| Crystal | Symmetry | System | Theory | E_form [eV/atom] | lab value |
|---|---|---|---|---|---|
| W₂Ru₇Pt intermetallic | No. 156 | - | PBEsol | 0.02 | - |
| W₄GeC₂As | No. 187 | - | MACE-MPA-0 (machine-learned potential) | 0.03 | - |
| Sc₂Co₄SnGe (scandium cobalt tin germanide) | No. 129 | - | PET-OMat-S (machine-learned potential) | -0.43 | - |
| Al₂AgCuS₂Te₂ | No. 1 | P1 ordered phase, 58% dissimilar pairs | r²SCAN | -0.63 | - |
| Sc₃CoGa₃Ge₂ (scandium cobalt gallium germanide) | No. 189 | - | LDA | -0.78 | - |
| CdMg₂CaTe₃Se | No. 63 | - | PET-OMat-S (machine-learned potential) | -0.92 | - |
| Cs2Ag2HfS4 | C222 | - | HSE06 | -1.18 | - |
| Nb₃Co₂NiSi₃ (niobium cobalt nickel silicide) | No. 156 | - | BEEF-vdW | -0.23 | - |
| AuGaCl4 | P-1 | - | rev-vdW-DF2 | -0.88 | - |
| Zn₅HgSTe₃Se₂ | No. 6 | - | HSE06 | -0.63 | - |
| CdMgSe2 | P3m1 | - | PBEsol | -0.88 | - |
| AuCu3-type Ga₃Lu | - | - | LDA | -0.54 | formation enthalpy -0.541 eV/atom (high-temperature direct synthesis calorimetry) |